Simulation summary

## CaPr2Y2Pt2Bi in I-42m
r2SCAN results
remark: 4f moments left out
largest atom-resolved magnetic moment: 0.02 μB
magnetic polarization J: 0.01 T
absolute DOS spin polarization at EF: 5 %

## TlFe(CO3)(SeO3) in R3
r2SCAN+U+rVV10 results
largest atom-resolved magnetic moment: 3.99 μB
magnetic polarization J: 0.00 T
energy by which FM order is favored over the best competing order: -11 meV per magnetic atom

## barium iridium oxide Ba3Ir7O18 in R-3m
r2SCAN results
remark: the magnetic order is undecided
largest atom-resolved magnetic moment: 0.22 μB
magnetic polarization J: 0.08 T
absolute DOS spin polarization at EF: 92 %
energy by which FM order is favored over the best competing order: 1.9 meV per magnetic atom

## manganese cobalt boride MnCoB8 in P2/m
r2SCAN results
largest atom-resolved magnetic moment: 0.79 μB
magnetic polarization J: 0.29 T
absolute DOS spin polarization at EF: 25 %
energy by which FM order is favored over the best competing order: 8 meV per magnetic atom

## monoclinic lanthanum cobalt manganite
HSE06 results
largest atom-resolved magnetic moment: 2.70 μB
magnetic polarization J: 0.59 T
energy by which FM order is favored over the best competing order: 20 meV per magnetic atom
experiment: saturation moment per atom 0.568 μB (powder, 5 K, vibrating-sample magnetometry at 5 T)

## sodium iron oxide Na7Fe9O18 in P-1
r2SCAN+U+rVV10 results
largest atom-resolved magnetic moment: 4.01 μB
magnetic polarization J: 0.00 T
energy by which FM order is favored over the best competing order: -29 meV per magnetic atom

## NiPt3 in P-1
r2SCAN results
largest atom-resolved magnetic moment: 1.21 μB
magnetic polarization J: 0.00 T
absolute DOS spin polarization at EF: 0.00 %
energy by which FM order is favored over the best competing order: -26 meV per magnetic atom

## barium scandium telluride Ba2Sc6Te9 in P-62m
r2SCAN results
remark: the magnetic order is undecided
largest atom-resolved magnetic moment: 0.23 μB
magnetic polarization J: 0.00 T
absolute DOS spin polarization at EF: 0.00 %
energy by which FM order is favored over the best competing order: 0.0 meV per magnetic atom

## gallium titanium oxide GaTi36O18 in P3m1
r2SCAN results
remark: the magnetic order is undecided
largest atom-resolved magnetic moment: 0.12 μB
magnetic polarization J: 0.00 T
absolute DOS spin polarization at EF: 2 %
energy by which FM order is favored over the best competing order: 0.0 meV per magnetic atom

## Ni3PdSe2 in Pmma
r2SCAN results
remark: the magnetic order is undecided
largest atom-resolved magnetic moment: 0.56 μB
magnetic polarization J: 0.00 T
absolute DOS spin polarization at EF: 0.00 %
energy by which FM order is favored over the best competing order: -4 meV per magnetic atom

## Co-talc (Co3Si4O10(OH)2) in P-1
r2SCAN+U+rVV10 results
remark: the magnetic order is undecided
largest atom-resolved magnetic moment: 2.62 μB
magnetic polarization J: 0.47 T
energy by which FM order is favored over the best competing order: 0.0 meV per magnetic atom

## cobalt arsenide Co3As in Fm-3m
r2SCAN results
largest atom-resolved magnetic moment: 1.77 μB
magnetic polarization J: 1.16 T
absolute DOS spin polarization at EF: 36 %
energy by which FM order is favored over the best competing order: 172 meV per magnetic atom

## lithium tantalum oxide Li8TaO6 in P-1
r2SCAN results
largest atom-resolved magnetic moment: 0.37 μB
magnetic polarization J: 0.00 T
energy by which FM order is favored over the best competing order: -8 meV per magnetic atom

## iron oxide Fe6O7 in C2
r2SCAN+U+rVV10 results
largest atom-resolved magnetic moment: 3.64 μB
magnetic polarization J: 0.00 T
energy by which FM order is favored over the best competing order: -110 meV per magnetic atom

## scandium cobalt germanide ScCoGe in I4/mmm
r2SCAN results
remark: the magnetic order is undecided
largest atom-resolved magnetic moment: 1.00 μB
magnetic polarization J: 0.18 T
absolute DOS spin polarization at EF: 6 %
energy by which FM order is favored over the best competing order: 1 meV per magnetic atom

## strontium hafnium vanadium oxide Sr16Hf7VO32 in P2/m
PBE0 results
remark: the magnetic order is undecided
largest atom-resolved magnetic moment: 0.78 μB
magnetic polarization J: 0.01 T

## Co2Au4Al2Si in I4/mmm
r2SCAN results
remark: the magnetic order is undecided
largest atom-resolved magnetic moment: 0.77 μB
magnetic polarization J: 0.12 T
absolute DOS spin polarization at EF: 9 %
energy by which FM order is favored over the best competing order: 3 meV per magnetic atom

## LuMnP in Pnma
r2SCAN results
largest atom-resolved magnetic moment: 3.30 μB
magnetic polarization J: 0.70 T
absolute DOS spin polarization at EF: 91 %
energy by which FM order is favored over the best competing order: 31 meV per magnetic atom

## Nb2PSe2 in P2_1/m
r2SCAN results
remark: the magnetic order is undecided
largest atom-resolved magnetic moment: 0.24 μB
magnetic polarization J: 0.00 T
absolute DOS spin polarization at EF: 0.00 %
energy by which FM order is favored over the best competing order: -2 meV per magnetic atom

## Yb3Ni7B2 in P63/mmc
r2SCAN results
largest atom-resolved magnetic moment: 0.32 μB
magnetic polarization J: 0.00 T
absolute DOS spin polarization at EF: 0.00 %

## Y7CmB16 in P6/mmm
r2SCAN results
largest atom-resolved magnetic moment: 6.60 μB
magnetic polarization J: 0.00 T
absolute DOS spin polarization at EF: 0.00 %
energy by which FM order is favored over the best competing order: -16 meV per magnetic atom

## titanium manganese antimonide Ti3MnSb2 in P4/nmm
r2SCAN results
largest atom-resolved magnetic moment: 4.02 μB
magnetic polarization J: 0.00 T
absolute DOS spin polarization at EF: 0.00 %
energy by which FM order is favored over the best competing order: -34 meV per magnetic atom

## Ni4In2RhRuO12 in R3
r2SCANh results
largest atom-resolved magnetic moment: 1.59 μB
magnetic polarization J: 0.17 T

## titanium vanadium oxide TiV4O5 in I4/m
r2SCAN+U results
largest atom-resolved magnetic moment: 2.20 μB
magnetic polarization J: 0.00 T
energy by which FM order is favored over the best competing order: -317 meV per magnetic atom

## Nb10ZnAl4 intermetallic in I4/m
r2SCAN results
largest atom-resolved magnetic moment: 0.27 μB
magnetic polarization J: 0.17 T
absolute DOS spin polarization at EF: 6 %
energy by which FM order is favored over the best competing order: 12 meV per magnetic atom

## Sc15VFeRu8Pt7 in R3m
r2SCAN results
remark: the magnetic order is undecided
largest atom-resolved magnetic moment: 2.24 μB
magnetic polarization J: 0.01 T
absolute DOS spin polarization at EF: 16 %

## Mg2FeRu(P2O7)2 in P-1
r2SCAN+rVV10 results
remark: the magnetic order is undecided
largest atom-resolved magnetic moment: 3.32 μB
magnetic polarization J: 0.00 T
energy by which FM order is favored over the best competing order: -1 meV per magnetic atom

## manganese(III) oxide in R-3
r2SCAN+U results
largest atom-resolved magnetic moment: 4.06 μB
magnetic polarization J: 0.00 T
energy by which FM order is favored over the best competing order: -18 meV per magnetic atom
experiment: Mn2O3 (Pbca): ordered moment 3.3 μB (for Mn, 2 K, neutron powder diffraction)

## potassium lanthanum vanadium oxide KLaVO4 in P4/nmm
r2SCAN results
largest atom-resolved magnetic moment: 0.67 μB
magnetic polarization J: 0.00 T
energy by which FM order is favored over the best competing order: -71 meV per magnetic atom

## gadolinium beryllium scandium oxide GdBeScO4 in Pnma
r2SCAN results
remark: the magnetic order is undecided
largest atom-resolved magnetic moment: 6.84 μB
magnetic polarization J: 1.06 T
energy by which FM order is favored over the best competing order: 0.0 meV per magnetic atom

## V3O7 in C2
r2SCAN results
remark: the magnetic order is undecided
largest atom-resolved magnetic moment: 0.49 μB
magnetic polarization J: 0.10 T
absolute DOS spin polarization at EF: 70 %
energy by which FM order is favored over the best competing order: 0.0 meV per magnetic atom

## copper aluminum oxide Cu2Al2O5 in Pna2_1
r2SCAN+U results
largest atom-resolved magnetic moment: 0.68 μB
magnetic polarization J: 0.00 T
energy by which FM order is favored over the best competing order: -2 meV per magnetic atom